{"compound": "L12 Pt3Zr", "system": "compare: structure", "expt.": "volume = 15.88 Å³/atom (diffraction); Pt3Zr (P63/mmc): formation enthalpy = -552 kJ/mol, or -1.43 eV/atom (298 K)", "method": "RPBE", "volume calculated with the RPBE functional [A^3/atom]": 16.85, "ΔE_f (RPBE) [eV per atom]": -1.022}
{"compound": "Tl2PbCdSe4", "space_group": "I222", "method": "r2SCAN+rVV10", "calculated band gap [eV]": 0.17}
{"compound": "UPd2Pb", "space_group": "Fm-3m", "method": "r2SCAN meta-GGA", "mean atomic volume [A^3/atom]": 20.9}
{"compound": "FeO4Ta", "space_group": "I41md", "expt.": "FeO4Ta (P42/mnm): ordered moment = 2.96 μB (for Fe, 77 K)", "method": "r2SCAN+rVV10", "maximum on-site magnetic moment [μ_B]": 3.87, "saturation magnetisation μ_0M_s [T]": 0.00, "energy of the lowest non-ferromagnetic order relative to the ferromagnetic state [meV per magnetic atom]": -140}
{"compound": "Ba2Ge2O7Pd", "space_group": "C2/c", "method": "r2SCAN meta-GGA", "D_calc [g/cm³]": 5.43, "energy above the lowest-energy combination of other phases [meV per atom]": 55, "E_coh [eV per atom]": 5.11}
{"compound": "BaZrN2", "space_group": "P4/nmm", "method": "G0W0@r2SCAN, before the exciton", "calculated G₀W₀ quasiparticle gap (excitonic effects neglected) [eV]": 2.18}
{"compound": "Co3Mn8Ni5", "space_group": "Pm-3m", "method": "r2SCAN meta-GGA", "maximum on-site magnetic moment [μ_B]": 3.50, "saturation magnetisation μ_0M_s [T]": 2.23, "abs((N_↑ − N_↓)/(N_↑ + N_↓)) at E_F [%]": 88, "energy of the lowest non-ferromagnetic order relative to the ferromagnetic state [meV per magnetic atom]": 141}
{"compound": "F6Mn2Zn", "space_group": "Immm", "method": "r2SCAN+rVV10", "net magnetization [μB per atom]": 0.00}
{"compound": "2H-BaMnO3", "space_group": "P63/mmc", "expt.": "BaMnO3 (β, hexagonal, P63/mmc): density = 6.07 g/cm³ (pycnometry)", "method": "PBE+U", "D_calc [g/cm³]": 5.64}
{"compound": "NaCaPt2P2", "space_group": "Pmc21", "method": "r2SCAN meta-GGA", "formation energy from the elements [eV per atom]": -0.99}
{"compound": "MnNbO4", "space_group": "P-1", "method": "r2SCAN+U", "calculated band gap [eV]": 1.39}
{"compound": "Cu2MoTe4", "space_group": "I-42m", "method": "r2SCAN+rVV10", "area-normalized exfoliation energy [meV/Å²]": 24.0}